Simulation summary

According to PBE, trigonal YInAlN<sub>3</sub> (P3m1) has a lattice constant a of 3.263 Å and a cell length c of 7.865 Å.

At the PBE level, DyLaRu6B3C (P-6m2) shows a magnetic moment of 0.4 Bohr magnetons per atom.

According to PBE, pyrite copper disulphide has a near-Fermi-level density of states (DOS, window half-width ≈ 0.4 eV) of 0.503 states/eV per atom.

According to PBE, a neutral missing Zn atom in zinc-blende ZnTe (32-atom cell) has an average outward displacement of the defect's nearest neighbors of -0.153 Å and a maximum change in position of a host atom of 0.153 Å.

According to PBE, a neutral Sb-on-As antisite defect in tetragonal ordered InAs<sub>0.8</sub>Sb<sub>0.2</sub> (I-4) (30-atom cell) has an average outward displacement of the defect's nearest neighbors of 0.135 Å and a maximum change in position of a host atom of 0.139 Å.

At the PBE level, the (010) face of monoclinic CuInSSe (Cc) (8.1 Å film) shows an E<sub>surf</sub> of 0.3 J/m^2.

In the lab, SnSe (orthorhombic (GeS-type, Pnma)) shows an electron affinity of 4.03 eV ((100) face, photoemission plus optical absorption). According to HSE06, an isolated sheet of α-tin(II) selenide (4 layers) (remark: doubtful: the step to a band edge, which was taken from another method's bands, may not hold here) has an electron affinity χ of 3.5 eV.

At the PBEsol level, In-site Zn in corundum-type indium sesquioxide (1 in 12) shows a lattice constant a of 5.489 Å, a cell length c of 14.50 Å, an average nearest-neighbor distance at the 6-coordinate dopant site of 2.121 Å and a ΔV<sub>atom</sub>/V<sub>atom</sub> of -1.403 %.

According to RPBE+D3, Au-site Zn in cubic rubidium auride (RbAu) (Pm-3m) (1 in 16) (remark: doubtful: it includes the strain energy of another functional's geometry) has a substitution energy of 0.5 eV.

At the PBE+D3(BJ) level, the (11-20) face of trigonal ordered Mg<sub>0.5</sub>Cd<sub>0.5</sub>S (P3m1) (4.1 Å film) (remark: doubtful: it includes the strain energy of another functional's geometry) shows an E<sub>surf</sub> of 0.5 J/m^2.

Measurements on Ag (Fm-3m) find a mean surface energy of 1.14 J/m² (crystal-vapour). At the EAM (force field) level, the (111) surface of Ag (Fm-3m) (9.6 Å film) shows an E<sub>surf</sub> of 0.6 J/m^2.

According to PET-OMAD-S (machine-learned potential), monoclinic ordered In<sub>0.5</sub>Ga<sub>0.5</sub>As (Cm) has an E<sub>f</sub> of -0.2 eV per atom.

As measured, In (I4/mmm) has a mean surface energy of 0.6 J/m². According to WC, the (100) face of body-centered tetragonal indium metal (10.1 Å film) (remark: doubtful: it includes the strain energy of another functional's geometry) has an E<sub>surf</sub> of 0.5 J/m^2.

At the PBEsol level, a neutral S vacancy (6-fold site) in Nb3S4 (P63/m) (28-atom cell) shows a near-Fermi-level density of states (DOS, window half-width ≈ 0.4 eV) of 0.464 states/eV per atom.

At the PBEsol level, the (110) surface of AlN (F-43m) (4.6 Å film) shows an E<sub>surf</sub> of 2.5 J/m^2.

According to PET-MAD-S 1.6 (machine-learned potential), a neutral Si vacancy in FeB-type TiSi (Pnma) (32-atom cell, Si-rich) has a formation enthalpy of 2.3 eV.